First-principles data

formula	space group	case	lab value	method	cell volume per atom [A^3/atom]
As1 Ca2 Mg1 P1	Cmc21, No. 36	(010)-plane biaxial strain: +0.8%	-	r²SCAN	24.8
ZrNbGa2Sb2	P4mm	-	-	PET-OMat-S (machine-learned potential)	20.7
rhodium monoboride	I41md, No. 109	-	-	PET-OMAD-S (machine-learned potential)	10.1
As2 Br1 Cl1 Sr4	P2/m, No. 10	(100)-plane biaxial strain: -1%	-	PBEsol	30.7
Nb3Mo2WB6	C2	-	-	MACE-MPA-0 (machine-learned potential)	11.0
K2TlCl3	Immm	-	-	r2SCAN+SOC	31.8
GeSi2	Imma	-1% biaxial strain in the (001) plane	-	Tersoff (force field)	20.6
Al3 Ga2 In1 Sb6	P3m1, No. 156	-	-	vdW-DF3-opt2	30.4
AlGaZnO4	R3m	-	-	PET-MAD-S 1.6 (machine-learned potential)	10.3
Ta3W3Li4	Amm2	-	-	r2SCAN+D3(BJ)	16.2
ordered Mo2.5W0.5Co	P-4m2, No. 115	-	-	PBEsol	14.2
Au4 Pt1	I4/m, No. 87	-	-	vdW-DF3-opt2	17.0
magnesium fluosilicate	Fm-3m, No. 225	-	-	MS0	12.2
Ag1 Ir1 Ti4	P4/mmm, No. 123	at 2 GPa	-	vdW-DF3-opt2	15.9
Bi2Te3	C2/m	-	Bi2Te3 (R-3m): volume 33.87 Å³/atom (diffraction)	MACE-MPA-0+D3(BJ) (machine-learned potential)	33.9
post-perovskite magnesium metasilicate	-	ε_[010] = +1%, uniaxial	unstrained MgSiO3 (Pbca): volume 10.42 Å³/atom (diffraction)	rigid-ion Morse (force field)	8.8
C1 In1 Zr2	R-3m, No. 166	-	-	TM	18.0
B2PAs	Pmc21	+2.4% biaxial strain in the (001) plane	-	r2SCAN-L	13.3
Cd8 S6 Se1 Te1	R3m, No. 160	ε_[0001] = +1%, uniaxial	-	r²SCAN	27.0
In1 O2 S1 Zr4	P-6m2, No. 187	-	-	SevenNet-0 (machine-learned potential)	16.3
Li1 P1 Sr1	P4/nmm, No. 129	-	-	HSE06	21.6
1T-hafnium(IV) selenide	-	(0001)-plane biaxial strain: -0.75%	-	rev-vdW-DF2	24.6
As1 Cd4 P2 Rb1	R-3m, No. 166	(0001)-plane biaxial strain: +1.5%	-	LDA	24.7
bismuthinite (bismuth sulphide)	-	(100)-plane biaxial strain: -0.75%	unstrained Bi2S3 (Pnma): volume 25.36 Å³/atom (diffraction)	r2SCAN+D3(BJ)	24.8